DFT results

formula  symmetry  case  measured  theory  remark  mean atomic volume [A^3/atom]
Zr2GaC  R-3m  -  -  r2SCAN  -  16.9
AgAlxGa1−xSe2 (x = 0.75)  I-42d  random substitutional alloy  -  r2SCAN  -  24.7
Bi2S2.688Se0.312  Pnma  random alloy  -  r2SCAN+rVV10  -  25.4
grossite CaAl4O7  -  -  volume = 12.42 Å³/atom (295 K, diffraction)  r2SCAN  -  12.4
AlB2-type NbB2  P6/mmm  -  -  r2SCAN  -  9.2
Ba4Te3  R-3m  -  -  r2SCAN+rVV10  -  48.2
Na2H4TeO6  C2/c  -  -  r2SCAN+rVV10  -  10.1
InxGa1−xAs (x = 0.622)  F-43m  random substitutional alloy  -  r2SCAN+rVV10  -  25.9
Bi2Te0.733Se2.267  R-3m  random substitutional alloy  -  r2SCAN+rVV10  -  30.6
Mo2Se3S  P-6m2  -  -  r2SCAN+rVV10  -  20.0
MgTixGe1−xO3 (x = 0.5)  R-3  random substitutional alloy  -  r2SCAN  -  10.0
HfxMg1−xRh (x = 0.733)  Pm-3m  random substitutional alloy  -  r2SCAN  The cell didn't keep the structure that is given, since it was strained by 5%, so its values are those of a distorted form  16.7
ZrMo2O8  C2/m  -  ZrMo2O8 (C2/c): volume = 13.00 Å³/atom (diffraction)  r2SCAN+rVV10  -  14.3
CdIn4Sb4S  R3m  -  -  r2SCAN+rVV10  -  32.9
PbxCd1−xS (x = 0.867)  Fm-3m  random substitutional alloy  -  r2SCAN+rVV10  -  25.4
rock-salt CaTe  -  -  volume = 31.93 Å³/atom (diffraction)  r2SCAN+rVV10  -  32.0
Ti3AlN  Pm-3m  -  -  r2SCAN  -  13.9
Ta2Mo2O11  R-3m  -  -  r2SCAN+rVV10  -  15.2
Ag2Zn0.75Fe0.25SiS4  Pc  random alloy  -  r2SCAN  -  20.8
CaGa4O7  C2/c  -  volume = 13.36 Å³/atom (diffraction)  r2SCAN  -  13.5
Si1.875Fe1.125N4  P63/m  random alloy  -  r2SCAN  -  11.2
Sr1.125Ca1.875SiO  Pnma  random substitutional alloy  -  r2SCAN+rVV10  The cell didn't keep the structure that is given, since the atoms of one kind of site moved 0.30 Å together, so its values are those of a distorted form  22.4
AgAlxSc1−xO2 (x = 0.733)  R-3m  random substitutional alloy  -  r2SCAN  -  11.7
TixSc1−xAu4 (x = 0.25)  I4/m  random substitutional alloy  -  r2SCAN  -  17.5